Computed values

In the lab, unstrained O3SrTi (Pm-3m) shows a volume of 11.85 Å³/atom (diffraction). O3SrTi (space group P2_1/m) (+3% uniaxial strain along [001]) was studied in PET-MAD-S 1.6+D3(BJ) (machine-learned potential), where its V/N equals 16.4 Å3/atom.
B1 MgSe (at 1.5 GPa) was studied in DFT (r2SCAN), where its V/N equals 20.0 Å3/atom.
GeMgO8P2 (space group C2/m) was studied in r²SCAN+rVV10, where its V/N equals 10.3 Å3/atom.
2H-SnS2 (space group P-3m1) (+0.8% biaxial strain in the (10-10) plane) was studied in r²SCAN+D3(BJ), where its V/N equals 23.3 Å3/atom.
Within r²SCAN+D3(BJ), NbW2S4 (space group C2/m) is found to have a V/N of 16.4 Å3/atom.
Cl6GaIn2Rb (space group R3) was studied in hybrid DFT (HSE06), where its V/N equals 31.9 Å3/atom.
Within hybrid DFT (HSE06), ordered Fe4CoSn0.5Ge0.5 (space group I4/mmm) is found to have a V/N of 13.3 Å3/atom.
Ca2LaNbO6 (space group I4/m) was studied in hybrid DFT (HSE06), where its V/N equals 14.4 Å3/atom.
Ge2Se3 (space group R-3) was studied in rVV10, where its V/N equals 24.8 Å3/atom.
Within mBEEF, LaAlWO6 (space group P312) is found to have a V/N of 12.8 Å3/atom.
Na2SiTe4Zn (space group I-4) was studied in DFT (LDA), where its V/N equals 30.4 Å3/atom.
Within DFT (LDA), Rb2NbF4 (space group I4/mmm) is found to have a V/N of 17.0 Å3/atom.
Within DFT (r2SCAN), TiW (space group Imma) is found to have a V/N of 16.2 Å3/atom.
CaS2SeTeZn3 (space group Pmm2) was studied in DFT-PBEsol, where its V/N equals 24.6 Å3/atom.
Hf2Mo (space group Cmcm) (-1% uniaxial strain along [010]) was studied in HSE12, where its V/N equals 20.0 Å3/atom.
When unstrained CaMoO4 (I41/a) is measured, the volume is 12.98 Å³/atom (diffraction). Within DFT (LDA), scheelite-type CaMoO4 (space group I4_1/a) (+2% uniaxial strain along [001]) is found to have a V/N of 12.5 Å3/atom.